Sb2SeTe2 (R3m), sheet, 1 layer
functional: DFT (r2SCAN)
remark: doubtful
ionization energy: 5.57 eV

WMo2S6, neutral Mo-on-W antisite in a sheet, 36-atom cell
functional: rev-vdW-DF2
ionization energy: 6.06 eV

ZB indium monophosphide (1 1 0), 6.3 Å thin film
functional: DFT (r2SCAN)
ionization energy: 5.43 eV
expt.: ionisation energy 5.85 eV ((110) face, photoemission)

TiSiC2 (11-20) (P63mc, No. 186), 6.4 Å thin film
functional: DFT-PBE
ionization energy: 4.16 eV

KLaHf2O6 (1 0 0) (Imm2, No. 44), 11.7 Å thin film
functional: DFT (r2SCAN)
ionization energy: 6.16 eV

Bi5SbTe9 (Cm, No. 8), freestanding sheet, 2-layer
functional: HSE06@PBE
ionization energy: 5.00 eV

Zn2SSe (11-20) (P3m1, No. 156), 9.9 Å thin film
functional: DFT-PBE
ionization energy: 5.90 eV

Sc3AlN4 (11-20) (R-3m, No. 166), 7.7 Å thin film
functional: r²SCAN+D3(BJ)-ATM
ionization energy: 3.43 eV

hafnium trisulphide (HfS3), freestanding sheet
functional: hybrid DFT (HSE06)
ionization energy: 6.50 eV

alpha-cristobalite silicon(IV) oxide (0 0 1), 7.1 Å thin film
functional: HSE06@PBE
ionization energy: 9.50 eV
expt.: SiO2 (amorphous): ionisation energy 9.4 eV

Ga2AlAsSb2 (1 0 0) (Imm2, No. 44), 8.6 Å thin film
functional: HSE06@PBE
ionization energy: 4.97 eV

In2GaAs2Sb (1 0 0) (Imm2, No. 44), 8.6 Å thin film
functional: DFT (r2SCAN)
ionization energy: 5.08 eV